DFT results

With OFR2, we obtain for Sr2AgAuO4 (C2/m, No. 12) a formation energy of -1.59 eV per atom.
With MS-PBEl, we obtain for Sr2GaSn (Amm2) (remark: doubtful: it includes the strain energy of another functional's geometry) a formation energy of -0.58 eV per atom.
With SevenNet-0+D3(BJ) (machine-learned potential), we obtain for Cd2Mg4SOTe4 (C2, No. 5) a formation energy of -0.89 eV per atom.
With r2SCAN+D3(BJ), we obtain for Ge3Ga3Sb3Se2S (P31m, No. 157) a formation energy of -0.28 eV per atom.
Calculations on ZrTiW2N2 (Amm2) with HSE06 hybrid DFT yield a formation energy of -0.65 eV per atom.
Calculations on ordered Mg0.5Hg0.25Zn0.25S (P-4m2, No. 115) with BEEF-vdW yield a formation energy of -0.98 eV per atom.
Calculations on In5NP2As2 (R3m) with vdW-DF3-opt1 yield a formation energy of -0.05 eV per atom.
Calculations on Lu3CuO6 (P-1, No. 2) with r2SCAN+D4 yield a formation energy of -3.10 eV per atom.
Experiment gives Pd3Si (Pnma) a formation enthalpy of -253 kJ/mol (298 K). With DFT-LDA, we obtain for Pd3Si (Pm-3m, No. 221) a formation energy of -0.48 eV per atom.
With HSE06 hybrid DFT, we obtain for ordered Sr0.75Ca0.25O (Cmmm, No. 65) (remark: doubtful: it includes the strain energy of another functional's geometry) a formation energy of -2.80 eV per atom.
In the lab, GeSe (Pnma) shows a formation enthalpy of -50.3 kJ/mol, or -0.261 eV/atom (298.15 K, fluorine combustion calorimetry). Calculations on alpha-germanium selenide (Pnma, No. 62) with r2SCAN meta-GGA (remark: doubtful: it includes the strain energy of another functional's geometry) yield a formation energy of -0.20 eV per atom.
Calculations on Si3Ge2Sn (I-4m2, No. 119) with DFT (PBEsol) yield a formation energy of 0.07 eV per atom.
With HSE06 hybrid DFT, we obtain for AuGaSe2 (P-4m2, No. 115) a formation energy of -0.39 eV per atom.
Calculations on YSc5AlN7 (R3m, No. 160) with r2SCAN meta-GGA yield a formation energy of -1.98 eV per atom.
Calculations on Ag3VS2Se2 (Cmm2, No. 35) with HSE06 hybrid DFT (remark: doubtful: it includes the strain energy of another functional's geometry) yield a formation energy of -0.47 eV per atom.
When CH2N4 (P1) is measured, the formation enthalpy is 236 kJ/mol (quoted from the NIST WebBook). With DFT-LDA, we obtain for CH2N4 (P1, No. 1) (remark: doubtful: it includes the strain energy of another functional's geometry) a formation energy of -0.08 eV per atom.
Calculations on MnCr2S4 (P-1) with r2SCAN meta-GGA (remark: doubtful) yield a formation energy of -1.10 eV per atom.
With MS-PBEl, we obtain for HfPt2Ge3 (Pm, No. 6) (remark: doubtful: it includes the strain energy of another functional's geometry) a formation energy of -0.40 eV per atom.
Calculations on TaPd2Ga (P4/mmm, No. 123) with WC yield a formation energy of -0.47 eV per atom.
Calculations on CdZn3Se3Te (R3m) with PET-OMAD-S (machine-learned potential) yield a formation energy of -0.56 eV per atom.
With r2SCAN meta-GGA, we obtain for Al2CTe (P-4m2) a formation energy of -0.15 eV per atom.
With HSE06 hybrid DFT, we obtain for K2RhO2F (P-3m1, No. 164) a formation energy of -1.66 eV per atom.
With PBEsol+D3(BJ), we obtain for BaAlSnH (P3m1, No. 156) a formation energy of -0.58 eV per atom.
With DFT-LDA, we obtain for HfZrTiMnAl3 (P3m1) (remark: doubtful: it includes the strain energy of another functional's geometry) a formation energy of -0.23 eV per atom.
Calculations on YNi2In (P63/mmc) with LAK (remark: doubtful: it includes the strain energy of another functional's geometry) yield a formation energy of -0.30 eV per atom.
Calculations on AgZnHgI5 (P1, No. 1) with rev-vdW-DF2 yield a formation energy of -0.59 eV per atom.
With HSE06 hybrid DFT, we obtain for ordered Ta0.5Nb0.5Ru2Pt (I4/mmm, No. 139) a formation energy of -0.57 eV per atom.
With r2SCAN-L, we obtain for Ta4CuGa (I422, No. 97) a formation energy of -0.12 eV per atom.
Calculations on ScAuCu (Cmcm) with HSE06 hybrid DFT (remark: doubtful: it includes the strain energy of another functional's geometry) yield a formation energy of -0.56 eV per atom.
With HSE06 hybrid DFT, we obtain for IrPd (P4/mmm, No. 123) (remark: doubtful: it includes the strain energy of another functional's geometry) a formation energy of 0.24 eV per atom.
With r2SCAN+rVV10, we obtain for LaYTe2N6 (Amm2) (remark: doubtful: it includes the strain energy of another functional's geometry) a formation energy of -0.18 eV per atom.
Calculations on LuZnGa2 (P4/mmm) with mBEEF yield a formation energy of -0.49 eV per atom.